Computed values

| crystal | space group | system | functional | remark | result | expt. |
|---|---|---|---|---|---|---|
| monoclinic ordered Sn0.2Si0.3Ge0.5 | No. 5 | - | HSEsol | - | calculated largest energy gap near the Fermi level 1.026 eV; calculated gap between the highest occupied and lowest unoccupied levels 1.026 eV | - |
| TiO2(B) | C2/m | - | DFT-PBE | - | calculated largest energy gap near the Fermi level 2.766 eV; calculated gap between the highest occupied and lowest unoccupied levels 2.766 eV | band gap 3.0 eV (TiO2 (B), n-type) |
| 4H-ZnS | No. 186 | neutral S monovacancy (site 1 of 2), 32-atom cell | revPBE | - | calculated largest energy gap near the Fermi level 1.966 eV; calculated gap between the highest occupied and lowest unoccupied levels 1.966 eV | undoped ZnS (4H, P63mc): band gap 3.85 eV |
| chlorargyrite (AgCl) | - | neutral Ag monovacancy, 32-atom cell | DFT-PBE | - | calculated largest energy gap near the Fermi level 1.122 eV; calculated gap between the highest occupied and lowest unoccupied levels 0.000 eV | undoped AgCl (rock-salt, Fm-3m): band gap 3.2 eV (300 K, indirect) |
| orthorhombic BiSeI | No. 62 | - | HSE06@PBE | - | calculated largest energy gap near the Fermi level 2.197 eV; calculated gap between the highest occupied and lowest unoccupied levels 2.197 eV | band gap 1.32 eV (SbSI type) |
| InGa2N3 | R3 | - | LAK | - | calculated largest energy gap near the Fermi level 1.391 eV; calculated gap between the highest occupied and lowest unoccupied levels 1.391 eV | - |
| orthorhombic Mg2HgZnO4 | No. 38 | - | r²SCAN+rVV10 | - | calculated largest energy gap near the Fermi level 1.000 eV; calculated gap between the highest occupied and lowest unoccupied levels 1.000 eV | - |
| trigonal HfSiC2 | No. 156 | Ga incorporated on the Si sublattice (site 1 of 2), 1 in 8 | r²SCAN+rVV10+SOC | - | calculated largest energy gap near the Fermi level 0.984 eV; calculated gap between the highest occupied and lowest unoccupied levels 0.000 eV | - |
| GeSi3 | P3m1 | Mg substituting for Si (next to 1 Ge and 3 Si), 1 in 27 | RPBE | - | calculated largest energy gap near the Fermi level 0.310 eV; calculated gap between the highest occupied and lowest unoccupied levels 0.000 eV | - |
| CdP2 | Pna21 | neutral P interstitial, 24-atom cell | mBJ | doubtful | calculated largest energy gap near the Fermi level 0.741 eV | undoped CdP2 (P43212): band gap 2.06 eV (single crystal, 300 K) |
| rhombohedral InGaSSe | No. 160 | - | PBE+D3 | - | calculated largest energy gap near the Fermi level 0.615 eV; calculated gap between the highest occupied and lowest unoccupied levels 0.615 eV | - |
| monoclinic GeSi2N4 | No. 6 | - | RPBE | - | calculated largest energy gap near the Fermi level 3.964 eV; calculated gap between the highest occupied and lowest unoccupied levels 3.964 eV | - |